{"compound": "gamma-CuI", "space_group": "F-43m", "method": "LAK", "longitudinal wave velocity v_l [km s⁻¹]": 3.26, "transverse sound velocity [km s⁻¹]": 1.61, "Debye temperature [K]": 174, "measured": "longitudinal speed of sound 2.797 km/s (zincblende, single crystal, 300 K, Hill average of single-crystal constants, ultrasonic pulse), Debye temperature 181 K (zincblende)"}
{"compound": "V2CAs", "space_group": "P63/mmc", "method": "DFT-LDA", "longitudinal wave velocity v_l [km s⁻¹]": 7.70, "transverse sound velocity [km s⁻¹]": 4.39, "Debye temperature [K]": 643, "measured": "Debye temperature 444 K (211 MAX phase, calorimetric)"}
{"compound": "LuNiC2", "space_group": "Amm2", "method": "MS2", "longitudinal wave velocity v_l [km s⁻¹]": 5.93, "transverse sound velocity [km s⁻¹]": 3.42, "Debye temperature [K]": 498, "measured": "LuNiC2 (monoclinic CDW superstructure, Cm): Debye temperature 500 K (single crystal, calorimetric, low temperature specific heat)"}
{"compound": "rhombohedral antimony", "method": "r2SCAN+D3", "longitudinal wave velocity v_l [km s⁻¹]": 3.45, "transverse sound velocity [km s⁻¹]": 2.10, "Debye temperature [K]": 209, "measured": "longitudinal speed of sound 3.14 km/s (298 K), transverse speed of sound 1.73 km/s (293 K), Debye temperature 211 K (rhombohedral)"}
{"compound": "L10 HgPt", "method": "revPBE", "longitudinal wave velocity v_l [km s⁻¹]": 3.15, "transverse sound velocity [km s⁻¹]": 1.34, "Debye temperature [K]": 170, "measured": "HgPt (tetragonal, P4/mmm): Debye temperature 206 K (199Hg Mössbauer recoil-free fraction)"}
{"compound": "cubic perovskite barium iridate", "method": "BEEF-vdW", "longitudinal wave velocity v_l [km s⁻¹]": 5.06, "transverse sound velocity [km s⁻¹]": 2.58, "Debye temperature [K]": 360, "measured": "BaIrO3 (3C): Debye temperature 335 K (calorimetric, low-temperature specific heat)"}
{"compound": "hexagonal Sc3In", "space_group": "P63/mmc", "method": "LAK", "longitudinal wave velocity v_l [km s⁻¹]": 5.31, "transverse sound velocity [km s⁻¹]": 3.14, "Debye temperature [K]": 358, "measured": "Debye temperature 343 K (from elastic constants, sound velocity)"}
{"compound": "Ti₃AlC₂ (titanium aluminum carbide 312)", "space_group": "#194", "method": "BEEF-vdW", "longitudinal wave velocity v_l [km s⁻¹]": 8.84, "transverse sound velocity [km s⁻¹]": 5.51, "Debye temperature [K]": 774, "measured": "longitudinal speed of sound 8880 m/s (312 MAX phase), transverse speed of sound 5440 m/s (312 MAX phase), Debye temperature 765 K (312 MAX phase, calorimetric)"}
{"compound": "PbF₂ (lead fluoride)", "space_group": "#225", "method": "rVV10", "longitudinal wave velocity v_l [km s⁻¹]": 3.69, "transverse sound velocity [km s⁻¹]": 1.72, "Debye temperature [K]": 221, "measured": "longitudinal speed of sound 3.431 km/s (fluorite, single crystal, 300 K, Hill average of single-crystal constants, ultrasonic pulse), transverse speed of sound 1.717 km/s (fluorite, 300 K, Hill average of single-crystal elastic constants, ultrasonic pulse), Debye temperature 221.2 K (fluorite, 300 K, from elastic constants, from room-temperature elastic constants, Hill average, ultrasonic pulse)"}
{"compound": "CeTe3", "space_group": "Cmcm", "method": "vdW-DF-cx", "longitudinal wave velocity v_l [km s⁻¹]": 3.28, "transverse sound velocity [km s⁻¹]": 1.85, "Debye temperature [K]": 192}
{"compound": "alpha-thallium", "method": "vdW-DF-cx", "longitudinal wave velocity v_l [km s⁻¹]": 1.97, "transverse sound velocity [km s⁻¹]": 0.777, "Debye temperature [K]": 83.0, "measured": "longitudinal speed of sound 1.63 km/s (293 K), transverse speed of sound 480 m/s, Debye temperature 78.5 K (α, A3)"}
{"compound": "carobbiite (potassium fluoride)", "method": "r2SCAN meta-GGA", "longitudinal wave velocity v_l [km s⁻¹]": 4.80, "transverse sound velocity [km s⁻¹]": 2.65, "Debye temperature [K]": 324, "measured": "longitudinal speed of sound 4.63 km/s (NaCl structure, polycrystal, derived from elastic constants and density, VRH average), transverse speed of sound 2.587 km/s (298 K), Debye temperature 335 K (from measurements near half the Debye temperature)"}
{"compound": "La2O2(SO4)", "space_group": "C2/c", "method": "revPBE", "longitudinal wave velocity v_l [km s⁻¹]": 5.06, "transverse sound velocity [km s⁻¹]": 2.49, "Debye temperature [K]": 339, "measured": "Debye temperature 360 K (powder, calorimetric, common value for Y, La, Eu compounds, ±50 K)"}
{"compound": "berthierite (FeSb2S4)", "space_group": "Pnma", "method": "DFT-LDA", "longitudinal wave velocity v_l [km s⁻¹]": 4.58, "transverse sound velocity [km s⁻¹]": 2.51, "Debye temperature [K]": 313, "measured": "Debye temperature 247 K (orthorhombic berthierite, ceramic, calorimetric, heat capacity below 6 K)"}
{"compound": "beta-iron selenide", "space_group": "#129", "method": "vdW-DF3-opt2", "longitudinal wave velocity v_l [km s⁻¹]": 3.37, "transverse sound velocity [km s⁻¹]": 2.02, "Debye temperature [K]": 235, "measured": "Debye temperature 210 K (calorimetric, specific heat)"}
{"compound": "CaFe₄Sb₁₂", "space_group": "#204", "method": "optB88-vdW", "longitudinal wave velocity v_l [km s⁻¹]": 4.46, "transverse sound velocity [km s⁻¹]": 2.56, "Debye temperature [K]": 295}
{"compound": "hcp Hf", "space_group": "P63/mmc", "method": "optB86b-vdW", "longitudinal wave velocity v_l [km s⁻¹]": 3.73, "transverse sound velocity [km s⁻¹]": 2.03, "Debye temperature [K]": 241, "measured": "longitudinal speed of sound 3671 m/s (hcp, 293 K), transverse speed of sound 2000 m/s (hcp), Debye temperature 252 K (low-temperature value)"}
{"compound": "Ni3TeO6", "space_group": "R3", "method": "optB88-vdW", "longitudinal wave velocity v_l [km s⁻¹]": 6.58, "transverse sound velocity [km s⁻¹]": 3.41, "Debye temperature [K]": 518}
{"compound": "PbSe₂Ta", "space_group": "#187", "method": "AM05", "longitudinal wave velocity v_l [km s⁻¹]": 3.19, "transverse sound velocity [km s⁻¹]": 1.57, "Debye temperature [K]": 164, "measured": "Debye temperature 161 K (from the low-temperature heat capacity, on a single crystal)"}
{"compound": "Mg2Pb", "space_group": "Fm-3m", "method": "vdW-DF3-opt2", "longitudinal wave velocity v_l [km s⁻¹]": 3.62, "transverse sound velocity [km s⁻¹]": 2.14, "Debye temperature [K]": 235, "measured": "Debye temperature 274 K"}
{"compound": "AlNTi₂ MAX phase", "method": "DFT-LDA", "longitudinal wave velocity v_l [km s⁻¹]": 8.75, "transverse sound velocity [km s⁻¹]": 5.34, "Debye temperature [K]": 755, "measured": "longitudinal speed of sound 8.553 km/s (polycrystal, resonant ultrasound spectroscopy), transverse speed of sound 5.328 km/s (211 MAX phase), Debye temperature 740 K (211 MAX phase, from elastic constants)"}
{"compound": "hcp cadmium", "method": "DFT-LDA", "longitudinal wave velocity v_l [km s⁻¹]": 3.34, "transverse sound velocity [km s⁻¹]": 1.70, "Debye temperature [K]": 205, "measured": "longitudinal speed of sound 2800 m/s, or 2.8 km/s (typical value), transverse speed of sound 1500 m/s (from measured elastic properties), Debye temperature 209 K (low-temperature value)"}
{"compound": "rock-salt NbC", "space_group": "Fm-3m", "method": "OFR2", "longitudinal wave velocity v_l [km s⁻¹]": 8.70, "transverse sound velocity [km s⁻¹]": 5.18, "Debye temperature [K]": 760, "measured": "Debye temperature 740 K (NaCl type, from elastic constants)"}
{"compound": "PtHg2", "space_group": "P4/mmm", "method": "BLYP", "longitudinal wave velocity v_l [km s⁻¹]": 2.49, "transverse sound velocity [km s⁻¹]": 1.07, "Debye temperature [K]": 118, "measured": "Debye temperature 167 K (tetragonal, from recoil-free fraction, two-phase HgPt + Hg2Pt sample, 199Hg Mössbauer spectroscopy)"}